Computed values

According to r2SCAN meta-GGA, the (10-10) surface of hexagonal hafnium carbide (HfC) (No. 186) (9.8 Å film) has an E<sub>vac</sub> − E<sub>VBM</sub> of 3.43 eV.
According to HSE06@PBE, a two-dimensional structure of berndtite (SnS<sub>2</sub>) (No. 164) (1 layer) has an E<sub>vac</sub> − E<sub>VBM</sub> of 7.32 eV. In the lab, SnS2 (P-3m1) shows an ionisation energy of 6.44 eV (single crystal, 300 K, slight surface contamination, possible band bending, XPS).
According to DFT (PBE), the (110) surface of chalcopyrite AgInTe<sub>2</sub> (4.6 Å film) has an E<sub>vac</sub> − E<sub>VBM</sub> of 5.41 eV.
At the DFT (PBE) level, a (11-20) film of MgTe (about 9 Å thick) shows an E<sub>vac</sub> − E<sub>VBM</sub> of 5.91 eV.
At the HSE06@PBE level, a two-dimensional structure of HAlO<sub>2</sub> shows an E<sub>vac</sub> − E<sub>VBM</sub> of 7.04 eV.
According to DFT (PBEsol), the (010) surface of β-NaFeO2-type ZnGeN<sub>2</sub> (16.2 Å film) has an E<sub>vac</sub> − E<sub>VBM</sub> of 6.04 eV.
According to PBE+D3(BJ), the (11-20) surface of trigonal ordered CdS<sub>0.5</sub>Se<sub>0.5</sub> (No. 156) (4.3 Å film) has an E<sub>vac</sub> − E<sub>VBM</sub> of 6.02 eV.
At the DFT (PBE) level, the (100) surface of orthorhombic ordered In<sub>0.8</sub>Al<sub>0.2</sub>Sb (No. 44) (6.9 Å film) shows an E<sub>vac</sub> − E<sub>VBM</sub> of 4.52 eV.
At the DFT-LDA level, the (11-20) surface of rhombohedral ordered Ge<sub>0.25</sub>Si<sub>0.75</sub> (No. 160) (11.6 Å film, hydrogen-capped) shows an E<sub>vac</sub> − E<sub>VBM</sub> of 4.67 eV.
At the HSE06@PBE level, the (100) surface of monoclinic aluminum tantalum oxide (AlTaO<sub>4</sub>) (No. 12) (11.6 Å film) shows an E<sub>vac</sub> − E<sub>VBM</sub> of 8.90 eV.
According to r2SCAN meta-GGA, a two-dimensional structure of monoclinic tin platinum sulfide (SnPtS<sub>4</sub>) (No. 12) (2 layers) has an E<sub>vac</sub> − E<sub>VBM</sub> of 6.35 eV.
At the optB88-vdW level, the (100) surface of tetragonal HfO<sub>2</sub> (7.2 Å film) shows an E<sub>vac</sub> − E<sub>VBM</sub> of 6.16 eV.
At the HSE03 level, the (11-20) surface of wurtzite AlN (No. 186) (6.3 Å film) shows an E<sub>vac</sub> − E<sub>VBM</sub> of 6.51 eV. Experiment gives AlN (P63mc) an ionisation energy of 9.5 eV (air-exposed epitaxial film, unchanged after sputter and anneal, synchrotron ARUPS).
According to HSE06@PBE, the (100) surface of monoclinic yttrium aluminum nitride (YAl<sub>3</sub>N<sub>4</sub>) (No. 12) (9.9 Å film) has an E<sub>vac</sub> − E<sub>VBM</sub> of 4.64 eV.
According to DFT (PBEsol), the (100) surface of tetragonal ordered ZnSe<sub>0.2</sub>Te<sub>0.8</sub> (No. 82) (9.5 Å film) has an E<sub>vac</sub> − E<sub>VBM</sub> of 5.25 eV.
According to r2SCAN meta-GGA, the (11-20) surface of YAlN2 (P3m1) (6.9 Å film) has an E<sub>vac</sub> − E<sub>VBM</sub> of 3.64 eV.
According to HSE03, the (11-20) surface of trigonal ordered Cd<sub>0.5</sub>Zn<sub>0.5</sub>S (No. 156) (3.9 Å film) has an E<sub>vac</sub> − E<sub>VBM</sub> of 6.78 eV.
According to DFT (PBE), the (11-20) surface of trigonal GeSi<sub>5</sub> (No. 156) (7.7 Å film, hydrogen-capped) has an E<sub>vac</sub> − E<sub>VBM</sub> of 4.73 eV.
At the HSE06 hybrid DFT level, a two-dimensional structure of indium sulfide (InS) shows an E<sub>vac</sub> − E<sub>VBM</sub> of 6.95 eV.
According to PBE+D3(BJ), a sheet of CdCl2 (R-3m) (1 layer) has an E<sub>vac</sub> − E<sub>VBM</sub> of 7.98 eV.
According to r2SCAN+rVV10, a two-dimensional structure of rhombohedral SnSb<sub>2</sub>Te<sub>4</sub> (No. 166) (1 layer) has an E<sub>vac</sub> − E<sub>VBM</sub> of 4.98 eV.
According to DFT (PBE), the (110) surface of zinc-blende CdTe (F-43m) (9.4 Å film) has an E<sub>vac</sub> − E<sub>VBM</sub> of 5.31 eV. Experimentally, the (110) surface of CdTe (F-43m) has an ionisation energy of 5.78 eV ((110) face).
At the DFT (PBEsol) level, the (11-20) surface of trigonal InAlAsSb (No. 156) (8.7 Å film) shows an E<sub>vac</sub> − E<sub>VBM</sub> of 5.09 eV.
According to DFT (PBEsol), the (010) surface of monoclinic aluminum indium nitride (Al<sub>5</sub>InN<sub>6</sub>) (No. 12) (13.3 Å film) has an E<sub>vac</sub> − E<sub>VBM</sub> of 4.44 eV.